With optB88-vdW, we obtain for ordered chalcopyrite ZnSnP₂ an atomic volume of 23.2 Å³/atom.
In experiments on Co3Al2Si3O12 (Ia-3d), the volume is 9.41 Å³/atom (diffraction). Calculations on garnet-type Co₃Al₂Si₃O₁₂ with MS2 yield an atomic volume of 9.3 Å³/atom.
In experiments on LaNi5 (P6/mmm), the volume is 14.42 Å³/atom (diffraction). Calculations on CaCu5-type LaNi₅ (P6/mmm, No. 191) with HSE06+D3 yield an atomic volume of 13.6 Å³/atom.
With RPBE, we obtain for trigonal Cs₃Bi₂I₆Cl₃ (P3̄m1, No. 164) (remark: it relaxed far from the starting structure) an atomic volume of 52.6 Å³/atom.